NaMgCuF6 [P312]; LDA; computed energy band gap: 0.8 eV
MgRh5 [P-62m], +2% biaxial strain in the (0001) plane; HSE03; computed energy band gap: 0.0 eV
scheelite scandium vanadate; DD-RSH-CAM; computed energy band gap: 5.1 eV [lab value: ScVO4 (I41/amd): optical gap 3.49 eV (77 K, lowest band of the luminescence excitation spectrum)]
wolframite nickel tungstate; HISS (remark: not the ground state); computed energy band gap: 4.5 eV [lab value: band gap 2.97 eV (wolframite)]